DFT results

- hexagonal FeCN$_{2}$(11-20) surface [No. 194], 4.6 Å film: r2SCAN (remark: not the ground state) surface energy 0.59 J/m²
- triclinic V$_{4}$CaO$_{8}$ [No. 1], neutral oxygen self-interstitial, 26-atom cell: PBEsol density of states within about 0.4 eV of the Fermi level 0.496 states/eV per atom, spin polarisation near the Fermi level 61.88 %, net spin moment of the cell 9.989 μB, largest spin moment on one atom 1.221 μB
- monoclinic Cu$_{2}$Li$_{2}$TeO$_{6}$ [No. 12]: HSE06 calculated widest gap near the Fermi level 3.882 eV, calculated gap between filled and empty levels 3.882 eV, largest spin moment on one atom 0.738 μB
- HfSb2 [P4/nmm], neutral Sb-on-Hf antisite, 24-atom cell, Sb-rich: optB88-vdW (remark: doubtful: it includes the strain energy of another functional's geometry) formation energy 1.76 eV
- orthorhombic HgZnAu$_{2}$Zr$_{4}$ [No. 65]: PET-OMAD-S (machine-learned potential) energy of mixing from Zr2AuZn and Zr2AuHg in the I4/mmm structure 6.329 meV/atom
- triclinic Cd$_{3}$STe$_{2}$ [No. 1], substitutional iodine on the tellurium site (site 1 of 4), 1 in 8: PBEsol+D3(BJ) (remark: doubtful: it includes the strain energy of another functional's geometry) substitution energy -0.24 eV
- rhombohedral LaK$_{2}$RbBr$_{6}$ [No. 146], neutral potassium self-interstitial, 40-atom cell: r2SCAN net spin moment of the cell 1 μB, largest spin moment on one atom 0.312 μB
- MgAu3Cu [C2/c], neutral Cu-on-Mg antisite, 30-atom cell: r2SCAN mean outward shift of the defect site's first shell of neighbours -0.033 Å, largest shift of a host atom 0.073 Å
- rhombohedral NiPtRu$_{2}$(11-20) surface [No. 160], 4.0 Å film: SOGGA work function 4.69 eV
- monoclinic Y$_{4}$N$_{2}$BrCl$_{5}$ [No. 8]: r2SCAN volume 23.3 Å³ per atom
- orthorhombic Cu$_{6}$Ni$_{2}$Ru$_{3}$Co$_{3}$ [No. 38]: r2SCAN (remark: doubtful: it relaxed to a cell whose proportions differ from the given one's by over 8%) density of states within about 0.4 eV of the Fermi level 0.752 states/eV per atom, spin polarisation near the Fermi level -29.24 %, largest spin moment on one atom 2.079 μB, energy of mixing from Co3NiCu3 and Ru3NiCu3 in the I4mm structure 33.21 meV/atom
- trigonal Hg$_{3}$Cd$_{3}$S$_{4}$Te$_{2}$ [No. 156], substitutional bismuth on the tellurium site (site 1 of 2), 1 in 6: LDA (remark: doubtful: it includes the strain energy of another functional's geometry) substitution energy 1.02 eV
- monoclinic AgRb$_{2}$Cl$_{7}$ [No. 12]: PBEsol electron effective mass 0.77 electron masses
- Ti2Rh6B [Fm-3m]: r2SCAN lattice constant a 7.835 Å; vs observed: a = 7.819 Å (single crystal, single-crystal structure refinement)
- orthorhombic Au$_{2}$ScSi(001) surface [No. 63], 13.9 Å film: PBEsol mean distance to the nearest neighbour 2.531 Å, distance between the film's outermost nuclei 12.56 Å, shortest distance between two atoms 2.361 Å
- HfTaS2Te2 [P3m1], neutral missing Te atom (next to 3 Ta), supercell size: 24 atoms: HSE06+D3(BJ) density of states within about 0.4 eV of the Fermi level 0.222 states/eV per atom
- monoclinic PdTe$_{5}$ [No. 10], substitutional manganese on the palladium site, 1 in 4: r2SCAN density of states within about 0.4 eV of the Fermi level 0.396 states/eV per atom, spin polarisation near the Fermi level 9.66 %, net spin moment of the cell 3.607 μB, largest spin moment on one atom 3.972 μB
- KTaO3 [C2/m], neutral K vacancy, 30-atom cell: r2SCAN+rVV10 calculated widest gap near the Fermi level 3.321 eV, calculated gap between filled and empty levels 0.848 eV; vs observed: KTaO3 (Pm-3m): band gap 3.5 eV (n-type)
- orthorhombic Al$_{3}$NiPt$_{2}$Ti$_{2}$Hf [No. 38]: r2SCAN mean distance from Ti to its 11 nearest neighbours 2.838 Å
- orthorhombic PtTiSi$_{2}$ [No. 31], substitutional germanium on the silicon site (next to 4 Pt, 3 Si and 3 Ti), 1 in 16: PBEsol substitution energy 0.56 eV
- Mg3PtAu2 [P4/mmm]: PBEsol volume 16.6 Å³ per atom
- tetragonal NbTiZr$_{2}$N$_{4}$ [No. 99], substitutional oxygen on the nitrogen site (next to 4 Nb, 1 Ti and 1 Zr), 1 in 16: MS-PBEl density of states within about 0.4 eV of the Fermi level 0.390 states/eV per atom
- hexagonal Ni$_{7}$V [No. 187], neutral nickel vacancy defect (site 2 of 3), 24-atom cell, Ni-rich: HSE06 (remark: doubtful: it includes the strain energy of another functional's geometry) formation energy 1.32 eV
- ilmenite-type TiZnO$_{3}$: LDA calculated widest gap near the Fermi level 3.068 eV, calculated gap between filled and empty levels 3.068 eV; vs observed: band gap 3.1 eV